Within LDA, ordered Sc0.5Ga0.5N (R-3m, rhombohedral) is found to have an electron effective mass m* of 0.49 m0.
CaZn2As2 (P-3m1, trigonal) (external pressure of 2 GPa) was studied in PBE, where its electron effective mass m* equals 0.22 m0.
cubic boron arsenide (F-43m, cubic) was studied in PBE, where its electron effective mass m* equals 0.30 m0.
Within GLLB-SC, NaCl-type rubidium iodide (external pressure of 1 GPa) is found to have an electron effective mass m* of 0.35 m0. In experiments on RbI (Fm-3m) at ambient pressure, the electron mass is 0.365 mₑ (the bare band mass, the polaron's being 0.72).
Within PBEsol, SrAlGeH (P3m1, trigonal) (biaxially strained by -1% in the (0001) plane) is found to have an electron effective mass m* of 0.23 m0.
Within SCAN, ordered Sc0.5In0.5N (P4/mmm, tetragonal) (external pressure of 12 GPa) (remark: doubtful) is found to have an electron effective mass m* of 0.37 m0.
Within PBEsol, wurtzite AlN (P63mc) (+3% uniaxial strain along [1-100]) is found to have an electron effective mass m* of 0.29 m0.
Within r2SCAN, K2NiF4-type barium orthostannate is found to have an electron effective mass m* of 0.40 m0.
Li8Se3O (Pm-3m) was studied in PBE+D3(BJ), where its electron effective mass m* equals 0.46 m0.
GaBP2 (R3m, rhombohedral) was studied in PBE, where its electron effective mass m* equals 0.33 m0.
Within r2SCAN, MgPb2S2Se (I4/mmm, tetragonal) is found to have an electron effective mass m* of 0.28 m0.
BaAlGeH (P3m1, trigonal) (biaxially strained by -2% in the (0001) plane) was studied in PBE, where its electron effective mass m* equals 0.27 m0.
Within GFN1-xTB (tight binding), 3C-silicon carbide (F-43m, cubic) (biaxially strained by +0.5% in the (001) plane) (remark: doubtful: the result may have an error that comes from the set-up or the analysis) is found to have an electron effective mass m* of 0.43 m0. As measured, unstrained SiC (3C, F-43m) has an electron mass of 0.32 m_e (conductivity).
ordered Sc0.5Al0.5N (P-4m2, tetragonal) (biaxially strained by +1.5% in the (100) plane) was studied in GLLB-SC, where its electron effective mass m* equals 0.66 m0.
Within r2SCAN, NaSbF6 (sodium hexafluoroantimonate) (Fm-3m, cubic) (external pressure of 3 GPa) is found to have an electron effective mass m* of 0.86 m0.
Within r2SCAN, wulfenite (lead molybdate) (I41/a, tetragonal) is found to have an electron effective mass m* of 1.02 m0.
NaAsCO (R3m, rhombohedral) was studied in PBE (remark: doubtful: it relaxed to a cell whose proportions differ from the given one's by over 8%), where its electron effective mass m* equals 0.63 m0.
wurtzite cadmium selenide (P63mc, hexagonal) (external pressure of 1 GPa) was studied in PBE, where its electron effective mass m* equals 0.06 m0. As measured, CdSe (P63mc) at ambient pressure has an electron mass of 0.13 m_e (mean value).
ordered AlP0.5As0.5 (P-4m2, tetragonal) (biaxially strained by +2% in the (001) plane) was studied in PBEsol (remark: doubtful), where its electron effective mass m* equals 0.28 m0.
Within GFN1-xTB (tight binding), zinc-blende BP (F-43m) (-0.75% biaxial strain in the (110) plane) is found to have an electron effective mass m* of 0.52 m0. Experiment gives unstrained BP (zincblende, F-43m) an electron mass of 0.67 m_e (300 K).
Within PBE+D3, 3R-silver indium oxide (biaxially strained by +1.2% in the (0001) plane) is found to have an electron effective mass m* of 0.31 m0.
zinc-blende ZnS (F-43m) (+2% uniaxial strain along [110]) was studied in PBE+D3, where its electron effective mass m* equals 0.18 m0. In the lab, unstrained ZnS (cubic, F-43m) shows an electron mass of 0.34 m_e.
ordered Mg0.75Zn0.25O (Pm-3m, cubic) (under biaxial strain of -3% in the (001) plane, other dimensions fixed) was studied in PBE, where its electron effective mass m* equals 0.29 m0.
antiperovskite Ca3NBi (Pm-3m, cubic) was studied in PBEsol, where its electron effective mass m* equals 0.12 m0.